PBE run on V₂O₅ (I4/mmm) finished: volume = 15.6 Å3/atom; vs measured: V2O5 (Pmmn): volume 12.80 Å³/atom (292 K, diffraction)
PBEsol run on NbRuCoAl (P4mm), +2% uniaxial strain along [001], other dimensions held (remark: doubtful: differences from other cells or methods may come from unequal k-meshes, smearings or other settings) finished: minimum optical phonon frequency ω_min at the Γ point (imaginary modes negative) = 155.5 1/cm
LDA run on L12 LaPb₃, biaxially strained by +2% in the (001) plane (remark: doubtful) finished: mean magnitude of the group velocity on the Fermi surface = 5.296 10⁵ m/s, strain energy = 4.404 meV atom⁻¹
PBEsol+D3(BJ) run on CdZnBr4, sheet, on the lattice of CdZnCl4 finished: mh* (harmonic average over directions) = 0.612 m_0
r2SCAN run on TaAs (F-43m) finished: calculated VBM–CBM gap = 0.00 eV
SevenNet-0 (machine-learned potential) run on CuNbO₃ (R-3) finished: volume = 12.6 Å3/atom; vs measured: CuNbO3 (C2/m): volume 13.54 Å³/atom (diffraction)
HSEsol run on As₄Se₄BrClI₂, two-dimensional (2D) nanosheet, uniaxial Δa/a0 = +2.25%, with a the shortest lattice vector finished: calculated lowest direct band-gap energy E_dir = 1.988 eV
RPBE run on LuAg2In (Fm-3m) finished: volume = 21.6 Å3/atom